First-principles data

| crystal | space group | case | expt. | functional | remark | result |
|---|---|---|---|---|---|---|
| SrCu<sub>2</sub>O<sub>4</sub> | I4<sub>1</sub>/a | +2.4% shear strain between [110] and [001] | - | SevenNet-0 (machine-learned potential) | - | energy difference ΔE with respect to the unstrained lattice 0.847 meV per atom; τ 0.908 GPa |
| BaV<sub>3</sub>O<sub>8</sub> | C2/m | on the lattice of CaV3O8 | - | r²SCAN | - | net spin moment 0.08 μ_B/atom |
| Zn<sub>4</sub>Cu<sub>3</sub> | I4/mmm | - | - | r²SCAN | - | volume per atom 12.7 Å3/atom |
| Cr<sub>5</sub>Co<sub>3</sub> | Cmmm | - | - | PBEsol | - | ΔE<sub>f</sub> 0.08 eV atom⁻¹ |
| NiVO4 | Imma | -2.4% biaxial strain in the (001) plane | - | PBEsol | - | net spin moment 0.05 μ_B/atom |
| Sr4CaZn | P4/mmm | -3.6% biaxial strain in the (001) plane, other dimensions held | - | PBEsol | - | electronic density of states near the Fermi level (within about 0.2 eV) 1.062 states/eV per atom; energy difference ΔE with respect to the unstrained lattice 13.69 meV per atom; ⟨σ<sub>∥</sub>⟩ (tension positive) -1.605 GPa |
| Y<sub>4</sub>IrSe<sub>3</sub> | Cmmm | - | - | PBEsol | - | volume per atom 23.5 Å3/atom |
| TiCu<sub>2</sub>Zn | P4/mmm | - | - | HSE06 | - | calculated band gap 0.00 eV |
| N-Nb2O5 | C2/m | -3.6% biaxial strain in the (001) plane | unstrained Nb2O5 (orthorhombic T-phase, Pbam): band gap 3.42 eV (powder, UV-vis spectroscopy) | HSE06 | - | calculated min. direct gap 3.756 eV; energy difference ΔE with respect to the unstrained lattice 47.71 meV per atom; ⟨σ<sub>∥</sub>⟩ (tension positive) -14.77 GPa |
| Pd<sub>2</sub>AlSn | P2<sub>1</sub>/c | -0.8% uniaxial strain along [001] | - | PBEsol | - | volume per atom 17.0 Å3/atom |
| layered perovskite Sr<sub>2</sub>Nb<sub>2</sub>O<sub>7</sub> | Cmc2<sub>1</sub> | -2.4% uniaxial strain along [001] | unstrained Sr2Nb2O7 (Cmc21): volume 13.58 Å³/atom (diffraction) | PET-OMat-S (machine-learned potential) | - | volume per atom 14.3 Å3/atom |
| CrAsS<sub>4</sub> | - | sheet | - | HSE06 | - | E<sub>vac</sub> − E<sub>F</sub> 6.22 eV |
| Mg<sub>4</sub>LaGa<sub>3</sub> | P4/mmm | - | - | optB86b-vdW | - | electronic density of states near the Fermi level (within about 0.2 eV) 0.376 states/eV per atom |
| B2 MgLa | Pm-3m | - | - | optB88-vdW | - | electronic density of states near the Fermi level (within about 0.2 eV) 0.975 states/eV per atom; Fermi velocity averaged over the Fermi surface 3.779 10⁵ m/s; VRH shear modulus G 20.35 GPa |
| L12 AgCu3 | Pm-3m | - | - | HSE06 | doubtful: the k-mesh, or the interpolation on it, may be too coarse | electronic density of states near the Fermi level (within about 0.2 eV) 0.292 states/eV per atom; Fermi velocity averaged over the Fermi surface 10.77 10⁵ m/s |
| Ca<sub>2</sub>TaTiO<sub>6</sub> | R3 | - | - | MACE-MPA-0 (machine-learned potential) | - | bulk modulus 158 GPa |
| MgMnRu<sub>2</sub> | R-3m | -1.5% biaxial strain in the (0001) plane | - | SevenNet-0 (machine-learned potential) | - | volume per atom 13.9 Å3/atom |
| WPt6Sn | P4/mmm | - | - | MACE-MPA-0 (machine-learned potential) | - | ΔE<sub>f</sub> -0.27 eV atom⁻¹ |
| SeOCl<sub>2</sub> | P2<sub>1</sub>/m | - | - | rev-vdW-DF2 | - | median energy of optical transitions 4.849 eV |
| Al5PBi2Sb2 | I-4m2 | - | - | N12 | - | calculated band gap 0.35 eV |
| C<sub>38</sub>H<sub>40</sub>Cl<sub>6</sub>N<sub>6</sub>O<sub>2</sub>S<sub>2</sub> | P-1 | at 0.5 GPa | - | AM05 | - | harmonic mean of the directional hole effective masses 0.924 m0 |
| InGaAsSb | Pmmn | - | - | PBEsol | - | volume per atom 22.4 Å3/atom |
| Ir<sub>2</sub>Co<sub>3</sub>PtAl<sub>2</sub> | Pmmm | -1% biaxial strain in the (001) plane | - | r²SCAN | - | net spin moment 0.82 μ_B/atom |
| C<sub>6</sub>Br<sub>4</sub>S<sub>4</sub> | P2<sub>1</sub>/c | - | - | HSE06+D3(BJ) | - | ΔE<sub>f</sub> 0.21 eV atom⁻¹ |